{"compound": "CuPt-ordered Ga2PAs", "method": "PBEsol", "unit-cell parameter a [Å]": 3.922, "length of lattice vector c [Å]": 19.22, "D_calc [g cm⁻³]": 4.773, "mean nearest-neighbour distance [Å]": 2.379}
{"compound": "AuAg3In2", "space_group": "#187", "system": "at 4 GPa", "method": "PBEsol", "unit-cell parameter a [Å]": 4.677, "length of lattice vector c [Å]": 5.659, "D_calc [g cm⁻³]": 11.62, "mean nearest-neighbour distance [Å]": 2.734, "shortest In–neighbor distance in the first coordination shell [Å]": 2.700, "distance from indium to the furthest atom in its first coordination sphere [Å]": 3.055}
{"compound": "K2Te", "space_group": "Fm-3m", "system": "at 1 GPa", "measured": "K2Te (antifluorite, Fm-3m) at ambient pressure: a = 8.168 Å; K2Te (fluorite, Fm-3m) at ambient pressure: density 2.52 g/cm³ (pycnometric)", "method": "r2SCAN", "unit-cell parameter a [Å]": 8.021, "D_calc [g cm⁻³]": 2.649, "mean nearest-neighbour distance [Å]": 3.473, "shortest Te–neighbor distance in the first coordination shell [Å]": 3.473, "distance from tellurium to the furthest atom in its first coordination sphere [Å]": 3.473, "ΔV/V [%]": -5.925}
{"compound": "La3Al3N2O6", "space_group": "#8", "system": "ε_[001] = +2.4%, uniaxial", "method": "PBEsol", "unit-cell parameter a [Å]": 12.19, "unit-cell edge length b [Å]": 5.820, "length of lattice vector c [Å]": 7.328, "D_calc [g cm⁻³]": 4.898, "mean nearest-neighbour distance [Å]": 1.919, "shortest Al–neighbor distance in the first coordination shell [Å]": 1.687}
{"compound": "FeO", "space_group": "I-4m2", "measured": "FeO (wüstite, Fm-3m): density 5.7 g/cm³", "method": "LDA", "unit-cell parameter a [Å]": 3.107, "length of lattice vector c [Å]": 4.225, "D_calc [g cm⁻³]": 5.850, "mean nearest-neighbour distance [Å]": 1.879}
{"compound": "InSbTe3", "space_group": "#71", "method": "PBE", "unit-cell parameter a [Å]": 4.418, "unit-cell edge length b [Å]": 6.272, "length of lattice vector c [Å]": 23.04, "D_calc [g cm⁻³]": 6.443, "mean nearest-neighbour distance [Å]": 3.085, "shortest Te–neighbor distance in the first coordination shell [Å]": 3.018}
{"compound": "K2PdC2", "space_group": "#164", "measured": "a = 5.106 Å (298 K, neutron powder diffraction)", "method": "PBEsol", "unit-cell parameter a [Å]": 5.092, "length of lattice vector c [Å]": 5.225, "D_calc [g cm⁻³]": 2.953, "mean nearest-neighbour distance [Å]": 2.098, "shortest C–neighbor distance in the first coordination shell [Å]": 1.272, "distance from carbon to the furthest atom in its first coordination sphere [Å]": 1.272}
{"compound": "SmMnC4", "space_group": "#55", "method": "PBE", "unit-cell parameter a [Å]": 6.848, "unit-cell edge length b [Å]": 9.927, "length of lattice vector c [Å]": 3.348}
{"compound": "Pb2SnTiO6", "space_group": "Pmm2", "method": "PBE", "unit-cell parameter a [Å]": 4.024, "unit-cell edge length b [Å]": 7.983, "length of lattice vector c [Å]": 4.310, "D_calc [g cm⁻³]": 8.120, "mean nearest-neighbour distance [Å]": 2.061}
{"compound": "RhCo", "space_group": "P-6m2", "method": "PBE", "unit-cell parameter a [Å]": 2.657, "length of lattice vector c [Å]": 4.198, "D_calc [g cm⁻³]": 10.47, "mean nearest-neighbour distance [Å]": 2.600, "min. NN distance for Rh [Å]": 2.600}
{"compound": "LaYAl2O6", "space_group": "#121", "method": "r2SCAN", "unit-cell parameter a [Å]": 5.272, "length of lattice vector c [Å]": 7.549, "D_calc [g cm⁻³]": 5.980, "mean nearest-neighbour distance [Å]": 1.998}
{"compound": "AlBN2", "space_group": "#156", "system": "at 20 GPa", "method": "PBE", "unit-cell parameter a [Å]": 2.786, "length of lattice vector c [Å]": 9.215, "D_calc [g cm⁻³]": 3.528, "mean nearest-neighbour distance [Å]": 1.633, "shortest B–neighbor distance in the first coordination shell [Å]": 1.500, "distance from boron to the furthest atom in its first coordination sphere [Å]": 1.686}
{"compound": "GeSb2Se2Te2", "space_group": "#119", "method": "r2SCAN", "unit-cell parameter a [Å]": 5.931, "length of lattice vector c [Å]": 11.33, "D_calc [g cm⁻³]": 6.077, "mean nearest-neighbour distance [Å]": 2.883, "shortest Se–neighbor distance in the first coordination shell [Å]": 2.802, "distance from selenium to the furthest atom in its first coordination sphere [Å]": 2.966}
{"compound": "Co2NiCu", "space_group": "#44", "method": "PBEsol", "unit-cell parameter a [Å]": 2.466, "unit-cell edge length b [Å]": 8.130, "length of lattice vector c [Å]": 4.241, "D_calc [g cm⁻³]": 9.379, "mean nearest-neighbour distance [Å]": 2.452, "shortest Co–neighbor distance in the first coordination shell [Å]": 2.453}
{"compound": "Hf2Zr2N3", "space_group": "#160", "method": "PBE", "unit-cell parameter a [Å]": 3.220, "length of lattice vector c [Å]": 31.95, "D_calc [g cm⁻³]": 10.09, "mean nearest-neighbour distance [Å]": 2.264, "shortest Hf–neighbor distance in the first coordination shell [Å]": 2.237, "distance from hafnium to the furthest atom in its first coordination sphere [Å]": 2.300}
{"compound": "CdZn2Te3", "space_group": "Cm", "system": "Cm order with 44% unlike pairs", "method": "PBE", "unit-cell parameter a [Å]": 16.61, "unit-cell edge length b [Å]": 4.462, "length of lattice vector c [Å]": 10.68, "D_calc [g cm⁻³]": 5.464, "mean nearest-neighbour distance [Å]": 2.707, "lattice angle β of the conventional cell [deg]": 105.9}
{"compound": "Ag2NiV2F14", "space_group": "#12", "method": "PBE+U", "unit-cell parameter a [Å]": 8.798, "unit-cell edge length b [Å]": 6.474, "length of lattice vector c [Å]": 9.039, "lattice angle β of the conventional cell [deg]": 90.90}
{"compound": "Fe2Co3Cu3", "space_group": "#115", "method": "PBE", "unit-cell parameter a [Å]": 3.622, "length of lattice vector c [Å]": 7.027, "D_calc [g cm⁻³]": 8.630, "mean nearest-neighbour distance [Å]": 2.505}
{"compound": "Co2OS", "space_group": "P-4m2", "system": "spins ferromagnetic", "method": "PBE", "unit-cell parameter a [Å]": 2.972, "length of lattice vector c [Å]": 5.575, "D_calc [g cm⁻³]": 5.594, "mean nearest-neighbour distance [Å]": 1.985}
{"compound": "Na6LiAgS4", "space_group": "#12", "method": "PBEsol", "unit-cell parameter a [Å]": 14.05, "unit-cell edge length b [Å]": 6.800, "length of lattice vector c [Å]": 6.384, "D_calc [g cm⁻³]": 2.311, "mean nearest-neighbour distance [Å]": 2.545, "lattice angle β of the conventional cell [deg]": 116.1}
{"compound": "SrZrN2", "space_group": "P4/nmm", "system": "at 20 GPa", "method": "r2SCAN", "unit-cell parameter a [Å]": 3.896, "length of lattice vector c [Å]": 7.857, "D_calc [g cm⁻³]": 5.759, "mean nearest-neighbour distance [Å]": 2.094, "⟨dNN⟩ (Zr site, 5-fold coordination) [Å]": 2.071}
{"compound": "In2GaAl2P5", "space_group": "R3m", "method": "r2SCAN", "unit-cell parameter a [Å]": 3.988, "length of lattice vector c [Å]": 48.97, "D_calc [g cm⁻³]": 3.753, "mean nearest-neighbour distance [Å]": 2.398}
{"compound": "Ca3MnNiO6", "space_group": "#167", "measured": "a = 9.096, c = 10.567 Å (K4CdCl6 type)", "method": "PBE+U", "unit-cell parameter a [Å]": 9.197, "length of lattice vector c [Å]": 10.65}
{"compound": "TiV4Si3", "space_group": "I4/mcm", "system": "-2.4% biaxial strain in the (001) plane", "method": "r2SCAN", "unit-cell parameter a [Å]": 9.279, "length of lattice vector c [Å]": 4.776, "D_calc [g cm⁻³]": 5.425, "mean nearest-neighbour distance [Å]": 2.425, "shortest Si–neighbor distance in the first coordination shell [Å]": 2.388, "distance from silicon to the furthest atom in its first coordination sphere [Å]": 2.740}